DFT results

When Pb2Si3 (space group C2/m, no. 12) is calculated with PET-OMat-S (machine-learned potential), the B_0 is 49 GPa.

We ran SevenNet-l3i5 (machine-learned potential) on MoWN2 (space group P-3m1, no. 164) and found that its B_0 is 321 GPa.

When Mg3Cu5O8 (space group Pm) is calculated with SevenNet-0 (machine-learned potential), the B_0 is 113 GPa.

When 2H-MoTe2 is calculated with rev-vdW-DF2, the B_0 is 40 GPa. When it is measured, the bulk modulus is 39.4 GPa (by x-ray diffraction under pressure, on a powder).

We ran DFT-r2SCAN on GaAl2P3 (space group I-4m2) and found that its B_0 is 90 GPa.

When SnGe (space group F-43m) is calculated with DFT-PBE, the B_0 is 46 GPa.

We ran SevenNet-0 (machine-learned potential) on WPb2TeO8 (space group I-4, no. 82) and found that its B_0 is 66 GPa.

When Zn6CdO7 (space group Imm2, no. 44) is calculated with MACE-MPA-0 (machine-learned potential), the B_0 is 120 GPa.